Calculated properties

PW91 run on β-gallium selenide, substitutional indium impurity at the gallium site (In_Ga), site fraction 1/16 (remark: doubtful) finished: calculated widest gap near the Fermi level = 0.811 eV; vs experiment: undoped GaSe (P63/mmc): band gap 2.0 eV
PET-OMAD-S (machine-learned potential) run on Ta₂NbN₃ (space group R32, no. 155) finished: transverse speed of sound in a polycrystal = 3.906 km/s, elastic Debye temperature = 586.0 K
DFT (PBE) run on Rb₂KAuO (space group P4/mmm, no. 123) (remark: doubtful: the gap is so narrow that the bands may be inverted) finished: electron effective mass = 0.32 electron masses
MACE-MPA-0 (machine-learned potential) run on Ga3AlP2As2 (space group Cm), (010) surface, 8.0 Å film finished: surface energy = 0.65 J/m²
DFT (PBE) run on AuAg, (11-20) film, about 7 Å thick (remark: doubtful) finished: density of states within about 0.2 eV of the Fermi level = 0.342 states/eV per atom
rev-vdW-DF2 run on HfSnS₄ (space group P3m1, no. 156), substitutional phosphorus impurity at the sulfur site (P_S) (site 3 of 4), site fraction 1/16 (remark: doubtful) finished: net spin moment of the cell = 0.102 μB, largest spin moment on one atom = 0.018 μB
DFT (PBE) run on tantalum arsenide (space group I4₁md, no. 109), (110) slab, thickness t = 3.6 Å finished: surface energy = 1.73 J/m²
SevenNet-0 (machine-learned potential) run on Hf3Ta9In10 (space group C2/m) finished: bulk modulus = 123 GPa
DFT (PBE) run on mercury (space group Im-3m, no. 229), (001) slab, thickness t = 9.4 Å finished: ionization energy = 5.14 eV
DFT-LDA run on α-tin selenide (space group Pnma, no. 62), 2D sheet, 1 monolayer finished: calculated band gap = 0.92 eV; vs experiment: SnSe (alpha phase monolayer, staggered black-phosphorus type, Pnma): band gap 2.12 eV (monolayer, film, 4.2 K, scanning tunneling spectroscopy)
AM05 run on B1 hafnium nitride, (001) slab, thickness t = 20.4 Å (remark: doubtful: it includes the strain energy of another functional's geometry) finished: surface energy = 1.72 J/m²
r2SCAN meta-GGA run on delta-tungsten mononitride (space group P-6m2, no. 187), substitutional carbon impurity at the nitrogen site (C_N), site fraction 1/18 finished: density of states within about 0.4 eV of the Fermi level = 0.470 states/eV per atom
DFT-LDA run on hexagonal germanium dioxide, (0001) slab, thickness t = 5.7 Å finished: electron affinity = 6.37 eV
r2SCAN+rVV10 run on MgZnO2 (space group Cm), under -2% of biaxial strain in the (10-10) plane ({211} on the underlying cubic axes) finished: calculated widest gap near the Fermi level = 2.175 eV, calculated gap between filled and empty levels = 2.175 eV; vs experiment: MgZnO2 (alloy, P63mc): band gap 4.5 eV (film)
PW91 run on PdNiAgIn₂ (space group P3m1, no. 156), (11-20) slab, thickness t = 6.5 Å (remark: doubtful: it includes the strain energy of another functional's geometry) finished: surface energy = 0.98 J/m²
DFT-LDA run on In₂SeS (space group P-3m1, no. 164), 2D sheet, 3-layer (remark: doubtful) finished: ionization energy = 5.65 eV